DFT results

| compound | space group | case | functional | remark | theoretical band gap [eV] | lab value |
|---|---|---|---|---|---|---|
| trigonal AgCl6KSn | P312, No. 149 | - | HSE | - | 3.4 | - |
| tetragonal BBaIr2P | I4mm, No. 107 | - | GGA-PBEsol | - | 0.0 | - |
| tetragonal BrFNa2 | P4/mmm, No. 123 | - | GGA-PBEsol | - | 4.5 | - |
| rhombohedral AuLaO2 | R-3m, No. 166 | - | DD-r2SCANH | - | 4.5 | - |
| tetragonal CdPtW | P4/nmm, No. 129 | - | rev-vdW-DF2 | - | 0.0 | - |
| tetragonal CdF6Tl2Zn | P4/mmm, No. 123 | at 8 GPa | LDA | - | 3.2 | - |
| tetragonal B2Cu2Mg | I4/mmm, No. 139 | - | HSE | - | 0.0 | - |
| AgCoIn2Bi2 | F222 | - | r²SCAN | - | 0.0 | - |
| trigonal AsBaBiMg2 | P3m1, No. 156 | - | TASK | - | 1.6 | - |
| orthorhombic CuGeO3 | Pmma | - | HISS | not the ground state | 4.4 | optical gap = 3.5 eV (roughly, at an unstated temperature, from the absorption edge) |
| tetragonal Al3MnRh2 | P4/mmm, No. 123 | ε_biax = +1.5% in the (001) plane | optB88-vdW | - | 0.0 | - |
| monoclinic GaIn2N4Sc | C2/m, No. 12 | ε_biax = -1.5% in the (010) plane | GGA-PBEsol | - | 1.0 | - |
| tetragonal Cu3In2Ti | P4/mmm, No. 123 | - | HSE | - | 0.0 | - |
| monoclinic AgGaSe3Zn | Cm, No. 8 | - | HISS+SOC | - | 1.5 | - |
| rhombohedral B5P3Sb2 | R3m, No. 160 | ε_biax = +2% in the (0001) plane | GGA-PBEsol | doubtful: the gap is so narrow that the bands may be crossed or inverted | 0.1 | - |
| rhombohedral Ca2PtSe | R-3m, No. 166 | - | GGA-PBEsol | - | 0.7 | - |